Computed values

LAK gives tetragonal intermetallic RhPd4Zn5 (#123) (ε_[001] = +3%, uniaxial) a density of states within about 0.2 eV of the Fermi level of 0.324 states/eV per atom.
DFT (PBEsol) predicts that hexagonal intermetallic Ta6FeBi2 (#189) (in the unit cell of Zr6FeBi2) has a theoretical band gap of 0.00 eV.
MACE-MPA-0 (machine-learned potential) predicts that monoclinic Ge3SSeTe (#8) has a volume of 24.4 Å³/atom.
DFT (PBEsol) predicts that tetragonal manganese ruthenium arsenide (MnRu2As) (#123) (moments aligned in the same direction) has a volume of 13.3 Å³/atom.
DFT (PBEsol) gives orthorhombic rubidium gold selenide (RbAuSe) (#63) (biaxial ε∥ = +2%, (001) plane) a lattice constant a of 6.898 Å, a lattice constant b of 8.528 Å, a lattice constant c of 6.677 Å, a density of 6.112 g/cm³, a mean distance to the nearest neighbour of 2.781 Å and a shortest distance from Rb to its first shell of neighbours of 3.496 Å. As measured, RbAuSe (Cmcm) has a = 6.782, b = 8.332, c = 6.744 Å (diffraction, on the paper's own axes).
rVV10 predicts that tetragonal uranium rhodium silicide (URh2Si2) (#139) has a density of states within about 0.4 eV of the Fermi level of 1.127 states/eV per atom and a largest spin moment on one atom of 1.935 μB. In experiments on it, the ordered moment is 1.96 μB (for U, at 4.2 K, by neutron diffraction, on a polycrystal).
SCAN gives orthorhombic intermetallic Ba2PtCu (#38) (remark: doubtful: it includes the strain energy of another functional's geometry) an energy of formation of -0.51 eV/atom.
DFT-LDA gives Li6PO5Br (F-43m) a mean electron mass of 0.55 m_e.